6H-lead iodide [P3m1, No. 156]
functional: DFT-LDA
lowest optical phonon at the zone centre (negative if imaginary): 14.33 cm⁻¹

Zr3SiC [Pm-3m, No. 221]
functional: BEEF-vdW
volume: 17.9 Å³/atom

Cu4SnBi [F-43m, No. 216]
functional: GGA-PBEsol
lowest optical phonon at the zone centre (negative if imaginary): 76.75 cm⁻¹

ZnTiN2 [I-42d]
functional: GLLB-SC
mean electron effective mass: 0.82 m_e

Ni2AuAg [Fm-3m, No. 225], fixed Ni2AuSn cell
functional: DFT-LDA
remark: without LO-TO splitting
highest zone-center phonon frequency: 201 cm-1

La2AlCd [P4/mmm, No. 123], fixed La2InCd cell
functional: r²SCAN
mean distance to the nearest neighbour: 3.391 Å
mean distance from the Al site to its 8 nearest neighbours: 3.359 Å

Ca2PtPd [Fm-3m]
functional: DFT-LDA
formation energy: -0.76 eV/atom

ZnCdHg2SeTe3 [Pmm2]
functional: r²SCAN-L
volume: 32.5 Å³/atom

Sc2SiTe [R-3m], +2% biaxial strain in the (10-10) plane, other dimensions held
functional: TPSS
density of states within about 0.2 eV of the Fermi level: 0.193 states/eV per atom
mean Fermi velocity: 5.288 10⁵ m/s

Zr4Nb3 [I4/mmm, No. 139], fixed Ta4Nb3 cell
functional: r²SCAN+SOC
density of states within about 0.2 eV of the Fermi level: 1.593 states/eV per atom

ZrNbV4 [F-43m], -1% uniaxial strain along [111]
functional: HSE
calculated band gap: 0.00 eV

ordered Ga0.75Al0.25P0.5Sb0.5 [Cmm2, No. 35], +1.5% strain applied along the [001] axis
functional: B3LYP
remark: without LO-TO splitting
highest zone-center phonon frequency: 367 cm-1

Pd5SnSe2 [I4/mmm, No. 139], -1.5% (001) biaxial strain
functional: rVV10
calculated band gap: 0.00 eV

Y3ZnCd2In6 [C2/m, No. 12]
functional: GGA-PBEsol
bulk modulus: 68 GPa

Y2PdSn3 [Cm], on the lattice of Ca2PdSn3
functional: r²SCAN
Drude plasma energy (mean over directions): 3.011 eV
resistivity times mean free path, ρλ (mean over directions): 25.07 10⁻¹⁶ Ω m²

B27 titanium monosilicide
functional: DFT-LDA
density of states within about 0.2 eV of the Fermi level: 0.295 states/eV per atom

BeO [F-43m]
functional: SevenNet-0 (machine-learned potential)
volume: 7.0 Å³/atom
measured: BeO (P63mc): volume 6.90 Å³/atom (diffraction)

Ta2Nb2Pt [Cm, No. 8], +3.6% uniaxial deformation along [010], cell otherwise fixed
functional: r²SCAN
lowest optical phonon at the zone centre (negative if imaginary): 85.42 cm⁻¹

Cu2ZnGeTe3S [Cm], +2.4% uniaxial strain along [010]
functional: HSE
calculated smallest direct gap: 0.592 eV

K2GeBr4 [C2/m, No. 12]
functional: r²SCAN
hole mass (harmonic mean over directions): 1.109 m_e

GaAl4BAs6 [Cm, No. 8]
functional: DFT-LDA
mean electron effective mass: 0.12 m_e

Li2MgGeSe2S2 [C2]
functional: r²SCAN+SOC
calculated band gap: 2.75 eV

ordered AgAlSTe0.5Se0.5 [P1, No. 1]
functional: r²SCAN
formation energy: -0.74 eV/atom

YCu4Ga [Cmmm, No. 65]
functional: GGA-PBEsol
density of states within about 0.2 eV of the Fermi level: 0.480 states/eV per atom
shear modulus (Hill average): 54.24 GPa
Young's modulus (Hill average): 141.9 GPa
Drude plasma energy (mean over directions): 5.963 eV
resistivity times mean free path, ρλ (mean over directions): 9.556 10⁻¹⁶ Ω m²
Poisson's ratio (Hill average): 0.308